Ti3Mn [Fm-3m] was studied in r²SCAN+rVV10, where its K0 equals 91 GPa.
PtGe2 [Pnnm] was studied in PBEsol, where its K0 equals 132 GPa.
Cu7Ag3 [P4/mmm] was studied in r²SCAN+rVV10, where its K0 equals 144 GPa.
Within r²SCAN+rVV10, SrZnOSe [P63mc] is found to have a K0 of 66 GPa.
Within r2SCAN, Cu6TaNbSe8 [P-4m2] is found to have a K0 of 38 GPa.
Within r²SCAN+U, NaCaMgFeSi4O12 [C2] is found to have a K0 of 118 GPa.
Within r2SCAN, Ag2HgGeSe2S2 [C2] is found to have a K0 of 48 GPa.
CsMgAlF6 [Imma] was studied in r²SCAN+rVV10, where its K0 equals 71 GPa.
Within r2SCAN, PbGeO3 [R-3] is found to have a K0 of 34 GPa. In the lab, PbGeO3 (Pm-3m) shows a bulk modulus of 196 GPa (powder, Birch-Murnaghan fit to diamond-anvil-cell P-V data).
Within r2SCAN, ordered BeGe0.5Si0.5N2 [Pc] is found to have a K0 of 222 GPa.
Within r2SCAN, RbCuZrTe3 [Cmcm] is found to have a K0 of 27 GPa.
Within r2SCAN, pyrite-type MgF2 is found to have a K0 of 116 GPa. When MgF2 (Pa-3) is measured, the bulk modulus is 123 GPa (PdF2 type).
Mg2InSbN4 [Pc] was studied in r2SCAN, where its K0 equals 129 GPa.
AcIr3Ga2 [P6/mmm] was studied in r2SCAN, where its K0 equals 175 GPa.
MgFe6Ge6 [P6/mmm] was studied in r2SCAN, where its K0 equals 127 GPa.
Li3Mg4Ga [R-3m] was studied in r²SCAN+rVV10, where its K0 equals 35 GPa.